tetragonal CGe₄Sn [I4̄m2], Ga on the Ge site (next to 2 Ge and 2 Sn), on 1 of 20 sublattice sites by WC → density of electronic states g(E) within roughly 0.4 eV on either side of the Fermi level 0.174 states/eV per atom
tetragonal Pd₄Sc₅Zn [P4/mmm], (110) facet, film thickness 9.2 Å by HSE → calculated energy band gap 0.00 eV
Cu5PdIn2SnSb [Pm] by MACE-MPA-0 (machine-learned potential) → formation energy per atom -0.01 eV per atom
trigonal Pt₂Rh₇ [P3̄1m] by PET-MAD-S 1.6 (machine-learned potential) → C44 121.6 GPa, Poisson's ratio (Hill) 0.272, vL (polycrystal) 5.372 km/s, vt (polycrystal) 3.006 km/s, θD from the mean sound velocity 412.3 K
monoclinic C₃Mo₂V₂ [C2/m], (001) facet, film thickness 10.2 Å by r²SCAN → work function φ 3.58 eV
rhombohedral F₆MoV [R3̄] by r²SCAN (remark: doubtful) → calculated max. energy gap near EF 1.035 eV
tetragonal Hf₄ScZn₅ [P4/mmm] by HISS → density of electronic states g(E) within roughly 0.2 eV on either side of the Fermi level 0.350 states/eV per atom
monoclinic CdPb₃SnTe₅ [Cm], (010) facet, film thickness 6.7 Å by GGA-PBEsol → surface energy per unit area 0.43 J/m2
tetragonal CaIr₂Zr [P4/mmm] by GGA-PBEsol (remark: without LO-TO splitting) → highest-frequency Γ mode without LO–TO splitting 261 cm-1
Mg3RuRh2Sn3 [P-62m], (10-10) surface, 19.5 Å film by rMS-RPBEl → work function φ 4.09 eV
tetragonal Fe₂NiPd₉ [P4/mmm], neutral vacancy on the Fe sublattice, supercell size: 48 atoms by r²SCAN → density of electronic states g(E) within roughly 0.4 eV on either side of the Fermi level 0.853 states/eV per atom, spin polarization near the Fermi level -46.19 %, maximum local spin moment 3.567 μB
monoclinic ordered In₀.₆Ga₀.₄As₀.₈Sb₀.₂ [Cm], neutral Ga on the In site (site 2 of 3), supercell size: 30 atoms by HSE → calculated max. energy gap near EF 0.441 eV, calculated ε(lowest unoccupied) − ε(highest occupied) 0.441 eV
cubic AgPd₃ [Pm3̄m], (111) facet, film thickness 4.5 Å by r²SCAN (remark: doubtful) → density of electronic states g(E) within roughly 0.2 eV on either side of the Fermi level 1.343 states/eV per atom
tetragonal ordered Cd₀.₅Zn₀.₅Si₀.₅Ge₀.₅As₂ [I4̄] by r²SCAN → θD from the mean sound velocity 316.1 K
tetragonal germanium nitride (Ge₃N₄) [I4₁/amd], Co on the Ge site (4-fold site), on 1 of 12 sublattice sites by HSE (remark: doubtful: the moment doesn't fit the electron count, so bands are partly filled on this k-mesh) → calculated max. energy gap near EF 1.498 eV, calculated ε(lowest unoccupied) − ε(highest occupied) 0.000 eV, net μ_spin per cell 1.75 μB, maximum local spin moment 2.118 μB
orthorhombic Ag₂GeS₃ [Cmc2₁] by HSE → calculated max. energy gap near EF 1.702 eV, calculated ε(lowest unoccupied) − ε(highest occupied) 1.702 eV [observed: band gap = 1.98 eV (optical absorption edge)]
tetragonal rubidium hexabromotellurate (Rb₂TeBr₆) [I4/m], (101) facet, film thickness 12.4 Å by r²SCAN → surface energy per unit area 0.07 J/m2
hexagonal AcAt₃ [P6₃/m], (0001) facet, film thickness 7.4 Å by GGA-PBEsol → surface energy per unit area 0.30 J/m2
D03 Fe₃Ge by MS2 (remark: doubtful: the cells may be in different spin or electronic states, so their differences needn't come from the stated change) → average volume per atom 11.4 A^3/atom [observed: Fe3Ge (P63/mmc): volume = 12.21 Å³/atom (diffraction)]
orthorhombic Al₂B₄N₃P₃ [C222], neutral vacancy on the N sublattice (next to 2 B), supercell size: 48 atoms by revTPSS (remark: doubtful) → net μ_spin per cell 0.000 μB, maximum local spin moment 0.000 μB
tetragonal FeNi₄Pd₃ [I4/mmm] by r²SCAN → lattice constant a 3.728 angstrom, c-axis lattice parameter 14.38 angstrom, crystal density 10.13 g/cm^3, mean distance to the closest neighbouring atom 2.565 angstrom, mean Fe–neighbor distance (12 nearest neighbors) 2.580 angstrom
trigonal ClCs₃F₂ [P3̄m1], (101̄0) facet, film thickness 7.6 Å by HSE → mean distance to the closest neighbouring atom 2.796 angstrom, height difference between the highest and lowest nuclei in the film 6.015 angstrom, minimum interatomic distance 2.686 angstrom
hexagonal B₂Ir₃Lu [P6/mmm], Sr on the Lu site, on 1 of 6 sublattice sites by HSE → substitutional energy 1.16 eV
monoclinic strontium tungstate (SrWO₄) [P2/c] by HSE → calculated lowest direct band-gap energy E_dir 5.009 eV